First-principles data

| crystal | symmetry | system | method | remark | result | measured |
|---|---|---|---|---|---|---|
| TiTaCu2 | P-6m2, #187 | - | EAM (force field) | - | mean atomic volume 14.7 A^3/atom | - |
| BaAlGeH | P3m1, #156 | under 8 GPa | DFT-PBE | - | computed VBM–CBM gap 0.66 eV | - |
| β-cristobalite silica | I-42d, #122 | -4.5% isotropic strain within the (110) plane | DFT-r2SCAN | - | mean atomic volume 13.8 A^3/atom | unstrained SiO2 (P3221): volume = 12.55 Å³/atom (diffraction) |
| TaIrRh2 | P4/mmm, #123 | - | DFT-PBEsol | without LO-TO splitting | highest-frequency Γ mode without LO–TO splitting 225 cm-1 | - |
| Ta | Im-3m | - | PW91 | - | density of states within about 0.4 eV of the Fermi energy 1.300 states/eV per atom | - |
| beta-lithium nitride | - | uniaxial [1-100] strain of +1.5% | DFT-PBEsol | - | computed VBM–CBM gap 1.18 eV | unstrained Li3N (P6/mmm): band gap = 2.2 eV (300 K) |
| cesium silver antimony chloride double perovskite | - | - | MS2 | - | average electron effective mass 0.36 m0 | - |
| Al2Sn | Fm-3m | on the lattice of Mg2Sn | DFT-PBE | doubtful | density of states within about 0.2 eV of the Fermi energy 0.232 states/eV per atom | - |
| ordered Ba0.5Sr0.5 | Pm-3m, #221 | - | DFT-PBEsol | - | density of states within about 0.4 eV of the Fermi energy 1.449 states/eV per atom; arithmetic mean of the Voigt and Reuss shear moduli 6.13 GPa; Young's modulus (Voigt–Reuss–Hill average) 15.41 GPa; maximum phonon frequency at Γ (simulation cell) 93.39 cm-1; ΔH_mix from the Im-3m end members Ba and Sr 1.736 meV/atom; Hill-averaged Poisson ratio 0.257 | - |
| ZrSiC2 | R3m, #160 | - | DFT-r2SCAN | - | directionally averaged hole effective mass (harmonic mean) 0.830 m0 | - |
| CsCl-type ScAg | - | - | PBE+rVV10L | - | mean atomic volume 20.0 A^3/atom | volume = 19.86 Å³/atom (diffraction) |
| ordered NaI0.75Br0.25 | Pm-3m, #221 | - | DFT (LDA) | - | mean atomic volume 29.2 A^3/atom | - |
| AlBAs2 | R3m, #160 | - | PET-OMAD-S (machine-learned potential) | - | compression modulus 85 GPa | - |
| c-boron arsenide | - | +1.5% isotropic strain within the (001) plane | PBE+D3(BJ) | - | mean atomic volume 13.9 A^3/atom | unstrained BAs (F-43m): volume = 13.63 Å³/atom (diffraction) |
| AlB2-type molybdenum diboride | - | - | DFT-PBE | - | density of states within about 0.2 eV of the Fermi energy 0.502 states/eV per atom; ⟨v_F⟩ 6.337 10⁵ m/s | - |
| InBPSb | R3m | -1.5% biaxial strain in the (0001) plane | r²SCAN+rVV10 | - | directionally averaged hole effective mass (harmonic mean) 0.176 m0; E_strained − E_unstrained 5.701 meV/atom; average of the two in-plane principal stresses (tension taken as positive) -2.795 GPa | - |